Simulation summary

Task: estimate the r2SCAN result for C12Sc3V11 (space group R-3, No. 148).
Answer: V/N 10.3 Å3/atom

Q: What does r2SCANh give for CdUO4 (space group Cmmm)?
A: The V/N is 14.1 Å3/atom.
Measurements on it find a volume of 14.09 Å³/atom (diffraction).

Q: What does r2SCAN give for V2W4O17 (space group P-1)?
A: The V/N is 15.5 Å3/atom.

Task: estimate the r2SCAN+rVV10 result for As2CsPTh2 (space group P3m1, No. 156).
Answer: V/N 32.0 Å3/atom

Task: estimate the r2SCAN result for V2Mo2C3 (space group C2/m).
Answer: V/N 10.6 Å3/atom

Task: estimate the r2SCAN+rVV10 result for Li6Mo2Se4Te3 (space group C2, No. 5).
Answer: V/N 20.9 Å3/atom

Task: estimate the r2SCAN+rVV10 result for KO4Ti5 (space group P63mc, No. 186).
Answer: V/N 12.0 Å3/atom

Task: estimate the r2SCAN result for NbO8TlV2 (space group P21/m, No. 11).
Answer: V/N 15.1 Å3/atom

Q: What does r2SCAN give for silver(I) phosphate (Ag3PO4) (space group P-43m, No. 215)?
A: The V/N is 14.3 Å3/atom.
Measurements on Ag3PO4 (P-43n) find a volume of 13.68 Å³/atom (diffraction).

Task: estimate the r2SCAN result for LiO6SbTe (space group R3, No. 146).
Answer: V/N 11.0 Å3/atom

Task: estimate the r2SCAN result for CoGeMn (space group Pnma, No. 62).
Answer: V/N 13.0 Å3/atom

Q: What does r2SCAN give for tetragonal barium dioxide?
A: The V/N is 16.6 Å3/atom.
In experiments on it, the volume is 16.52 Å³/atom (diffraction).